According to r2SCAN meta-GGA, a neutral vacancy on the copper sublattice in tetragonal Mo₆IrCu [P4/mmm] (32-atom cell, from the pure elements) (remark: doubtful: it includes the strain energy of another functional's geometry) has an E_form of 2.59 eV.

At the PBE+D3(BJ) level, monoclinic MgSnZn₄O₆ [Cm] (remark: doubtful: it includes the strain energy of another functional's geometry) shows a ΔE_f of -1.52 eV/atom.

According to PBE+D3(BJ), orthorhombic Ba₂Sn [Pnma] has a calculated band gap of 0.00 eV.

At the DFT (PBEsol) level, trigonal FeCo₂ [P3̄m1] shows a total magnetic moment per atom of 1.96 Bohr magnetons per atom.

At the r2SCAN meta-GGA level, the hexagonal TaMoCN (112̄0) surface [P6̄m2] (4.4 Å film) shows a mean nearest-neighbour distance of 2.070 Å, a slab thickness d between the centres of the outermost atoms of 2.870 Å and a shortest interatomic contact of 1.983 Å.

According to r2SCAN meta-GGA, Al substituting for Pb in A15 Nb3Pb [Pm-3n] (1 in 8) has an a-axis length of 5.332 Å, a doped-site bond distance d_avg, averaged over the 12 nearest neighbours of 2.880 Å and a ΔV_atom/V_atom of -1.023 %.

At the HSE06 hybrid DFT level, the monoclinic PdSeS (010) surface [P2₁/c] (11.4 Å film) shows a VBM depth below vacuum of 5.07 eV.

At the DFT-LDA level, the (001) facet of cubic HfOS (hafnium oxysulfide) [P2₁3] (8.4 Å film) shows an EA of 3.17 eV.

Experiment gives Tl (phase not stated) a mean surface energy of 0.56 J/m² (553 K). At the PET-OMAD-S (machine-learned potential) level, the (111) surface of Tl [Im-3m] (16.1 Å film) shows a surface formation energy of 0.40 J/m2.

Measurements on Ti5Al2C3 (R-3m) find a = 3.064, c = 48.23 Å (powder, X-ray diffraction). According to DFT (PBE), Ti₅Al₂C₃ MAX phase has an a-axis length of 3.074 Å and a unit-cell edge length c of 48.61 Å.

At the MACE-MPA-0 (machine-learned potential) level, the C54 titanium disilicide (010) surface (8.2 Å film) shows a surface formation energy of 2.00 J/m2.

According to DFT (PBE), TaWCN [Pmm2] has a ΔE_f of -0.55 eV/atom.